Calculated properties

LDA predicts that VCr2AlB4 [Pmmm] has a DOS within ~0.4 eV of EF of 0.396 states/eV per atom.
AM05 gives a neutral vacancy on the K sublattice (VK) (site 1 of 2) in K2CdPbO4 [P2/m] (32-atom supercell, referenced to the pure elements) (remark: doubtful: it includes the strain energy of another functional's geometry) an energy of formation of 2.93 eV.
PBEsol predicts that a (110)-oriented Ti4FeZn surface [P4/mmm] (6.2 Å thick layer) has an electron work function of 4.14 eV.
PBEsol predicts that MgV2O6 (magnesium metavanadate) [C2/m] (remark: doubtful: this method may have relaxed the cell to another structure than the given one) has an atomic volume of 13.2 Å³ per atom. When it is measured, the volume is 11.28 Å³/atom (diffraction).
PBEsol predicts that Ti5MnPt6 [Immm] has a frequency of the lowest Γ-point optical mode (negative values denote imaginary frequencies) of 76.70 1/cm.
HSE06 predicts that BaInGaO4 [Imma] has a theoretical bandgap of 2.90 eV.
PBEsol predicts that a neutral vacancy on the O sublattice (VO) (5-fold site) in GdAlO3 (gadolinium aluminate) [Imma] (40-atom supercell, referenced to the pure elements) has an energy of formation of 6.34 eV.
PBEsol gives Pb substituting for In in Ag3In [C2/m] (1 in 8) a DOS within ~0.4 eV of EF of 0.304 states/eV per atom.
PBEsol predicts that Pt3SO3 [R-3c] (remark: doubtful: the cell and its end members may not have kept one structure) has an E_mix (ref. Pt3O4 and Pt3S4, both Pm-3n) of 50.92 meV atom⁻¹.
HSE06 predicts that AgGeAsO5 [C2/c] has a theoretical width of the largest electronic gap close to EF of 2.355 eV and a theoretical energy gap between occupied and unoccupied states of 2.355 eV.
WC gives a substitutional Au impurity at the Ni site (AuNi) in Mg2NiO4 [Imma] (1/8 substitution) a total spin magnetic moment of the cell of 0.939 Bohr magnetons and a highest spin magnetic moment among all atomic sites of 0.309 Bohr magnetons.
TASK gives a (100)-oriented RbSrSb surface [P4/nmm] (8.4 Å thick layer) an ionization potential of 3.04 eV.
optPBE-vdW predicts that a substitutional Ga impurity at the Si site (GaSi) (site 4 of 7) in ordered Sn0.1Ge0.2Si0.7 [Imm2] (1/35 substitution) (remark: doubtful: it includes the strain energy of another functional's geometry) has a substitution energy of 0.21 eV.
GAM gives a substitutional K impurity at the Sr site (KSr) (site 2 of 2) in alpha-strontium metasilicate [C2/c] (1/6 substitution) (remark: doubtful: it includes the strain energy of another functional's geometry) a substitution energy of 4.65 eV.
MS-B86bl gives a (100)-oriented Fe2RhAu surface [I4/mmm] (7.6 Å thick layer) a DOS within ~0.2 eV of EF of 0.811 states/eV per atom, a spin polarization P close to the Fermi level of -64.89 % and a highest spin magnetic moment among all atomic sites of 3.207 Bohr magnetons.
rVV10 gives NaSnBr3 (sodium tin bromide) [Cmc21] a frequency of the lowest Γ-point optical mode (negative values denote imaginary frequencies) of 28.43 1/cm.